{"formula": "ordered Ba₀.₅Sr₀.₂₅Ca₀.₂₅", "sg": "Cmmm, orthorhombic", "xc": "AM05", "calculated energy band gap [eV]": 0.00}
{"formula": "CaAuLi", "sg": "Cm, monoclinic", "xc": "optB86b-vdW", "calculated energy band gap [eV]": 0.00, "expt.": "CaAuLi (Pnma): band gap 0 eV (metallic, no gap)"}